Computed values

GaInAs2 [P3m1], biaxially strained by +1.6% in the (0001) plane, cell otherwise fixed by PBE0 => calculated minimum direct band gap 0.473 eV [measured: unstrained Ga0.5In0.5As (alloy, F-43m): band gap = 0.81 eV]
Sr2HfSnO6 [P4/mmm] by HSE06@PBE => calculated band-gap energy 4.03 eV
HgCdSbCl [P3m1] by SCAN => N(E) within ~0.2 eV of EF 0.217 states/eV per atom, avg. Fermi velocity vF 3.772 10⁵ m/s
Ge9C [Cm] by PBEsol => calculated band-gap energy 0.00 eV
ScInZn4O7 [P63/mmc] by SevenNet-0 (machine-learned potential) => polycrystalline shear modulus in the Voigt-Reuss-Hill approximation 44.22 GPa, aggregate Young's modulus Y (VRH) 119.9 GPa, elastic modulus C11 210.7 GPa, elastic modulus C12 131.5 GPa, elastic modulus C13 88.16 GPa, elastic modulus C33 210.3 GPa
CdPbSe2 [R3m] by GLLB-SC => directional harmonic mean hole mass ⟨1/mh*⟩⁻¹ 0.869 m_0
Al5Co [P4/mmm] by MACE-MPA-0 (machine-learned potential) (remark: without LO-TO splitting) => highest optical phonon frequency at Γ 282 cm-1
NiNa2O2 [I4/mmm] by MACE-MPA-0 (machine-learned potential) (remark: not the ground state) => B0 41 GPa
SnPbP2 [P-6m2] by PET-MAD-S 1.6 (machine-learned potential) => ΔEf 0.19 eV/atom
Ti3SrBa2O9 [P4/mmm], [100] axis strained by -4.5%, remaining dimensions unchanged by PBEsol => E(ε) − E(0) 30.54 meV atom⁻¹, axial stress under uniaxial loading (tensile positive) -18.64 GPa
NbO2 [I41/amd], +1% uniaxial strain along [110] by r2SCAN => average volume per atom 11.8 Å3/atom [measured: unstrained NbO2 (I41/a): volume = 11.69 Å³/atom (diffraction)]
PtSn2S5Se [Cm], +2% isotropic strain within the (100) plane by PBE => directional harmonic mean hole mass ⟨1/mh*⟩⁻¹ 0.469 m_0